DFT results

DFT-PBEsol predicts that α-As2Te3 (space group C2/m) has an isotropic shear modulus of 22.6 GPa, an effective isotropic Young modulus Y of 54.6 GPa, an isotropic Poisson ratio ν of 0.207, an elastic stiffness c11 of 47.9 GPa, an elastic stiffness c12 of 9.7 GPa and an elastic stiffness c13 of 10.8 GPa.

revPBE+D3 predicts that NdPO4 (space group P21/c) has an isotropic shear modulus of 58.1 GPa, an effective isotropic Young modulus Y of 150 GPa, an isotropic Poisson ratio ν of 0.286, an elastic stiffness c11 of 248 GPa, an elastic stiffness c12 of 65.9 GPa and an elastic stiffness c13 of 70.2 GPa. When NdPO4 (P21/c) is measured, the shear modulus is 63 GPa (polycrystal) and the Young's modulus is 164 GPa (polycrystal).

PBE+U predicts that ErFeO₃ orthoferrite has a ΔEf of -2.80 eV atom⁻¹. As measured, it has a formation enthalpy of -1400 kJ/mol, or -2.903 eV/atom (298.15 K, solid-state electrochemical cells and DSC).

hybrid DFT (HSE06) predicts that hexagonal perovskite Ba₅Ta₄O₁₅ (using the r²SCAN-relaxed structure) has a computed minimum vertical gap between the valence and conduction bands of 4.58 eV.

DFT-PBEsol gives CsSmCdSe3 (space group Cmcm) an a-axis length of 4.276 angstrom, a unit-cell edge length b of 15.840 angstrom and a c of 11.116 angstrom. When CsSmCdSe3 (Cmcm) is measured, a = 4.3, b = 15.779, c = 11.201 Å (153 K, diffraction, on the paper's own axes).

BLYP gives pyrite-type RuS2 (space group Pa-3) a V/N of 16.0 Å3/atom. As measured, it has a volume of 14.72 Å³/atom (diffraction).

PBE+D3 gives YbPO4 (space group I41/amd) a spin moment per Yb atom of 0.82 μB.

revPBE gives rock-salt europium monoxide a ΔEf of -2.61 eV atom⁻¹. As measured, EuO (Fm-3m) has a formation enthalpy of -592 kJ/mol (298 K).